First-principles data

LDA run on tetragonal LiOH (lithium hydroxide) in P4/nmm, +2% biaxial strain in the (001) plane finished: atomic volume = 8 Å³ per atom; vs measured: unstrained LiOH (P4/nmm): volume 9.08 Å³/atom (diffraction)
BLYP run on rutile-type zirconium oxide finished: atomic volume = 13 Å³ per atom; vs measured: ZrO2 (P21/c): volume 11.88 Å³/atom (diffraction)